When Sr4OCl6 (P63mc) is calculated with r2SCAN meta-GGA, the formation energy from the elements is -2.9 eV per atom.

When Al2GeO5 (Pnnm) is calculated with r2SCAN meta-GGA, the formation energy from the elements is -2.7 eV per atom.

When Li3AuBi (R3m) is calculated with r2SCAN meta-GGA, the formation energy from the elements is -0.4 eV per atom.

We ran r2SCAN meta-GGA on Mg5Rh6Sb (magnesium rhodium antimonide) (Immm, orthorhombic) and found that its formation energy from the elements is -0.6 eV per atom.

Measurements on ThSiO4 (I41/amd) find a formation enthalpy of -2144 kJ/mol (powder, 298 K, oxide melt solution calorimetry). We ran HSE06 hybrid DFT on zircon-type ThSiO4 and found that its formation energy from the elements is -3.5 eV per atom.

When CaSc2O4 (calcium scandium oxide) (Pnma, orthorhombic) is calculated with r2SCAN meta-GGA, the formation energy from the elements is -3.7 eV per atom.

When CaV5O7 (calcium vanadium oxide) (Cmcm, orthorhombic) is calculated with HSE06 hybrid DFT, the formation energy from the elements is -2.7 eV per atom.

Measurements on Be3N2 (P63/mmc) find a formation enthalpy of -136.5 kcal/mol, or -1.184 eV/atom (β, hexagonal, 298 K). We ran r2SCAN meta-GGA on Be3N2 (beryllium nitride) (P6_3/mmc, hexagonal) and found that its formation energy from the elements is -1.2 eV per atom.

We ran r²SCAN+rVV10 on RuVTe3 (ruthenium vanadium telluride) (P2_1/m, monoclinic) and found that its formation energy from the elements is -0.2 eV per atom.

When Ca3Mo2O7 (Cmc21) is calculated with r2SCAN meta-GGA, the formation energy from the elements is -2.7 eV per atom.

When NaSr2Ta3O9 (P-3m1) is calculated with r2SCAN meta-GGA, the formation energy from the elements is -3.1 eV per atom.

When Mg4VO5 (magnesium vanadium oxide) (R-3m, rhombohedral) is calculated with r²SCAN+U, the formation energy from the elements is -2.9 eV per atom.